Simulation summary

NbPd6Ga (space group P4/mmm, tetragonal) | PBEsol | C33: 285.4 GPa | C44: 107.1 GPa | Poisson's ratio (Voigt–Reuss–Hill average): 0.308 | polycrystalline longitudinal sound velocity: 5.350 km s⁻¹ | polycrystalline transverse sound velocity: 2.816 km s⁻¹ | θD from the mean sound velocity: 382.9 K
MgTlSbCl6 (space group P312, trigonal) | HSE06 | atomic volume: 31.5 A^3/atom
CoGa2 (space group P4/mmm, tetragonal) | rev-vdW-DF2 (remark: without LO-TO splitting) | highest phonon wavenumber at q = 0 (without LO–TO splitting): 288 cm-1
TaO (space group R-3m), at 8 GPa | HISS | atomic volume: 10.5 A^3/atom [lab value: TaO (Fm-3m) at ambient pressure: volume = 10.50 Å³/atom (diffraction)]
CaCoOS (space group Cmc21) | r²SCAN+rVV10 | atomic volume: 16.4 A^3/atom
YTiAl4 (space group F-43m, cubic), at the lattice parameters of YScAl4 | HISS | electronic density of states near the Fermi level (within about 0.2 eV): 0.356 states/eV per atom
Hf6C2O (space group P-31m, trigonal) | PBEsol | bulk elastic modulus: 175 GPa
In5As3SO2 (space group Pmm2, orthorhombic), uniaxial ε_[100] = +1.6%, ε⊥ = 0 | PET-OMat-S (machine-learned potential) | minimum optical phonon frequency ω_min at the Γ point (imaginary modes negative): 22.68 cm-1
CdHg3H4Br4 (space group P1, triclinic) | r²SCAN | maximum zone-centre vibrational frequency of the computational cell: 4413 cm-1
Pb2FeNbO6 (space group P4/mmm, tetragonal) | HSE06 | net spin moment: 0.50 μ_B/atom
MgPtP (space group P-6m2, hexagonal) | r²SCAN | in-plane ρλ product: 9.860 10⁻¹⁶ Ω m² | ρ0 × λ (∥ c): 15.80 10⁻¹⁶ Ω m²
TiNb2Co (space group Imm2, orthorhombic) | PBEsol | atomic volume: 15.2 A^3/atom
Li5Ag (space group P-62m, hexagonal) | PBEsol | bulk elastic modulus: 22 GPa
CsAuSe2O8 (space group P-1, triclinic) | TASK | hole conductivity effective mass (directional harmonic mean): 2.873 mₑ
LiYTe2 (space group P4/mmm, tetragonal) | vdW-DF-cx | E_f: -1.30 eV/atom
Pt4Zn3Al (space group I4/mmm, tetragonal) | SevenNet-l3i5 (machine-learned potential) | C44: 35.36 GPa | Poisson's ratio (Voigt–Reuss–Hill average): 0.405 | polycrystalline longitudinal sound velocity: 4.035 km s⁻¹ | polycrystalline transverse sound velocity: 1.610 km s⁻¹ | θD from the mean sound velocity: 222.0 K